Computed values

r²SCAN run on AuNb7 in P4/mmm finished: cell length a = 6.520 Å, unit-cell edge length c = 3.370 Å, ρ_calc = 9.823 g/cm3, ⟨dNN⟩ = 2.834 Å
r²SCAN run on molybdenum diarsenide in C2/m, at 20 GPa finished: cell length a = 8.813 Å, unit cell dimension b = 3.179 Å, unit-cell edge length c = 7.510 Å, ρ_calc = 8.904 g/cm3, ⟨dNN⟩ = 2.459 Å, d_min(Mo–first shell) = 2.499 Å [expt.: MoAs2 (C2/m): a = 9.07, b = 3.3, c = 7.73 Å (powder, X-ray diffraction, on the paper's own axes)]
r²SCAN run on LaNi2P2 in I4/mmm, at 2.5 GPa finished: cell length a = 3.976 Å, unit-cell edge length c = 9.562 Å, ρ_calc = 6.992 g/cm3, ⟨dNN⟩ = 2.444 Å, d_min(Ni–first shell) = 2.284 Å, largest Ni–ligand distance in the first coordination shell = 2.284 Å [expt.: LaNi2P2 (I4/mmm) at ambient pressure: a = 4.014, c = 9.647 Å (room-temperature powder XRD)]
r²SCAN run on L12 Rh3V finished: cell length a = 3.774 Å, ρ_calc = 11.11 g/cm3, ⟨dNN⟩ = 2.668 Å, average bond length from Rh to its 12 closest atoms = 2.668 Å [expt.: a = 3.795 Å (L1_2)]